First-principles data

Calculations on Al8HfNi6Pd4Zn (I-4) with r2SCAN yield a theoretical band gap of 0.00 eV.
Calculations on Ca2O8Zr3 (C2/m) with HSE06 yield a theoretical band gap of 5.40 eV.
Calculations on Y7MoSi8O28 (P1) with HSEsol yield a theoretical band gap of 3.92 eV.
With r2SCAN+rVV10, we obtain for Ba2BiO (I4/mcm) a theoretical band gap of 0.00 eV.
With HSE06, we obtain for B4NaP5 (P-4m2) a theoretical band gap of 2.09 eV.
With HSE06, we obtain for AsCa3LaSe3 (I-43m) a theoretical band gap of 1.79 eV.
Calculations on CuLaSrTe3 (Pnma) with HSE06 yield a theoretical band gap of 1.43 eV.
With HSE06, we obtain for Ga3S3Si4 (P-3m1) a theoretical band gap of 1.23 eV.
Calculations on Ho3Cu3AlSi2 (Amm2) with r2SCAN (remark: 4f levels left out) yield a theoretical band gap of 0.00 eV.
Calculations on Sr13Bi6O4 (Cm) with G0W0 with spin-orbit coupling yield a theoretical band gap of 1.24 eV.
Calculations on Ca2GeO4 (Fd-3m) with HSE06 yield a theoretical band gap of 4.16 eV.
Calculations on Bi4Mo2O13 (P1) with r2SCAN+rVV10 yield a theoretical band gap of 2.07 eV.
Calculations on β-bismuth(III) arsenate with DD-RSH-CAM with spin-orbit coupling yield a theoretical band gap of 4.70 eV.
Calculations on O7STe2 (Pmn21) with HSE06 yield a theoretical band gap of 4.95 eV.
With HSE06, we obtain for AgCs2Te4V (Fddd) a theoretical band gap of 1.14 eV.
Calculations on InSe (Pnnm) with HSE06 yield a theoretical band gap of 1.17 eV. Experiment gives InSe (layered) a band gap of 1.29 eV (indirect).
Calculations on GaN2Ta (R3m) with HSE06 yield a theoretical band gap of 0.64 eV.
With HSE06, we obtain for Ag3GdIr3LiO32S8 (C2) a theoretical band gap of 3.57 eV.
Calculations on Ba3SrZr2Nb2O12 (P-3) with HSE06 yield a theoretical band gap of 1.74 eV.
With HSE06+D3, we obtain for CdGeIn2N4 (I-42m) a theoretical band gap of 1.30 eV.
With HSE06, we obtain for PtSnTe (Pca21) a theoretical band gap of 0.18 eV.
With HSE06, we obtain for Cu3InO6SnZn (P-6c2) a theoretical band gap of 1.83 eV.
With DD-r2SCANH with spin-orbit coupling, we obtain for ZnBeAlPN4 (P21/c) a theoretical band gap of 6.00 eV.
Calculations on O12Pb2PtSn3 (Cmmm) with HSE06 yield a theoretical band gap of 1.33 eV.
Calculations on LaMnBi2 (P4/nmm) with r2SCAN yield a theoretical band gap of 0.00 eV.
Calculations on Al6Mg9Na8P16Si (P1) with HSE06 yield a theoretical band gap of 2.42 eV.
With r2SCAN, we obtain for barium trititanate (C2/m) a theoretical band gap of 2.70 eV.
With DD-RSH-CAM with spin-orbit coupling, we obtain for AsCd2ISb2 (C2/c) a theoretical band gap of 1.11 eV.
With r2SCAN, we obtain for Mg3N9Sc7 (Amm2) a theoretical band gap of 0.00 eV.
Calculations on Cs2Cd3S4 (Ibam) with an optimally tuned hybrid with spin-orbit coupling yield a theoretical band gap of 3.64 eV.
Calculations on BaMgSi4O10 (P4/ncc) with HSE06 yield a theoretical band gap of 6.21 eV.
Calculations on IrIn3 (Pnma) with r2SCAN yield a theoretical band gap of 0.00 eV. As measured, IrIn3 (P42/mnm) has a band gap of 0 eV (metallic, no gap).